First-principles data

* MgTi2Pt9 (space group P4/mmm): GGA-PBEsol unit-cell edge length a 3.902 Å, unit-cell parameter c 11.69 Å, density 17.51 g/cm3, average nearest-neighbour interatomic distance 2.713 Å
* MgBi2O6 (space group P-31m): r²SCAN unit-cell edge length a 5.451 Å, unit-cell parameter c 4.503 Å, density 7.714 g/cm3, average nearest-neighbour interatomic distance 2.124 Å
* ordered SnS0.75Te0.25 (space group Cmmm), external pressure of 6 GPa: r²SCAN unit-cell edge length a 8.116 Å, b-axis lattice constant 11.55 Å, unit-cell parameter c 4.108 Å, density 6.025 g/cm3, average nearest-neighbour interatomic distance 2.836 Å, minimum first-shell distance around Te 2.987 Å
* C6H8B2O4 (space group P-1): rVV10 unit-cell edge length a 4.939 Å, b-axis lattice constant 5.224 Å, unit-cell parameter c 7.274 Å, density 1.553 g/cm3, average nearest-neighbour interatomic distance 1.113 Å; vs experimental value: a = 4.989, b = 5.305, c = 7.368 Å (293 K, X-ray diffraction, on the paper's own axes)
* Mg5Ag6In (space group Immm): r²SCAN unit-cell edge length a 4.630 Å, b-axis lattice constant 6.790 Å, unit-cell parameter c 13.92 Å, density 6.703 g/cm3, average nearest-neighbour interatomic distance 2.840 Å
* C2HgN2Se2 (space group C2/m), at 2 GPa: HSE06+D3 unit-cell edge length a 11.01 Å, b-axis lattice constant 3.955 Å, unit-cell parameter c 6.446 Å, density 4.869 g/cm3, average nearest-neighbour interatomic distance 1.538 Å, minimum first-shell distance around C 1.164 Å
* FeCo4Pd2Pt3 (space group Pmm2): GGA-PBEsol unit-cell edge length a 2.650 Å, b-axis lattice constant 3.675 Å, unit-cell parameter c 13.27 Å, density 14.00 g/cm3, average nearest-neighbour interatomic distance 2.615 Å, minimum first-shell distance around Fe 2.631 Å
* C6H6N2O4S (space group Cc), external pressure of 4.5 GPa: HSE06+D3 unit-cell edge length a 7.101 Å, b-axis lattice constant 13.77 Å, unit-cell parameter c 6.708 Å, density 2.051 g/cm3, average nearest-neighbour interatomic distance 1.177 Å, minimum first-shell distance around C 1.076 Å
* MnPd7 (space group R-3m): GGA-PBEsol unit-cell edge length a 5.476 Å, unit-cell parameter c 13.36 Å, density 11.49 g/cm3, average nearest-neighbour interatomic distance 2.730 Å
* AgIn3Sb2Te2 (space group P-4m2): GGA-PBEsol unit-cell edge length a 4.584 Å, unit-cell parameter c 12.90 Å, density 5.828 g/cm3, average nearest-neighbour interatomic distance 2.787 Å
* Ta2O5 (space group C2/m), -2.4% uniaxial strain along [100]: r²SCAN unit-cell edge length a 8.242 Å, b-axis lattice constant 6.897 Å, unit-cell parameter c 5.323 Å, density 6.158 g/cm3, average nearest-neighbour interatomic distance 1.870 Å, minimum first-shell distance around Ta 1.843 Å; vs experimental value: unstrained Ta2O5 (phase not stated): density = 8.2 g/cm³ (printed as specific gravity)
* Hf3Bi2Sb (space group Cmcm): r²SCAN unit-cell edge length a 3.785 Å, b-axis lattice constant 10.66 Å, unit-cell parameter c 14.28 Å, density 12.39 g/cm3, average nearest-neighbour interatomic distance 2.912 Å
* Y2Ir6Al3B (space group P-6m2): r²SCAN unit-cell edge length a 5.562 Å, unit-cell parameter c 7.204 Å, density 12.24 g/cm3, average nearest-neighbour interatomic distance 2.482 Å
* Pb6Cd4Se4TeS5 (space group Pm): HSE06 unit-cell edge length a 7.307 Å, b-axis lattice constant 4.159 Å, unit-cell parameter c 17.26 Å, density 7.353 g/cm3, average nearest-neighbour interatomic distance 2.861 Å, conventional unit-cell parameter β 98.67 degrees
* YSc2GaN4 (space group P1), Cm site ordering, fraction of unlike pairs = 54%: HSE06 unit-cell edge length a 3.187 Å, b-axis lattice constant 5.496 Å, unit-cell parameter c 5.692 Å, density 5.353 g/cm3, average nearest-neighbour interatomic distance 2.162 Å
* Ir2Co2PtAl5 (space group C2/m): GGA-PBEsol unit-cell edge length a 13.21 Å, b-axis lattice constant 4.041 Å, unit-cell parameter c 5.138 Å, density 10.75 g/cm3, average nearest-neighbour interatomic distance 2.512 Å, conventional unit-cell parameter β 110.4 degrees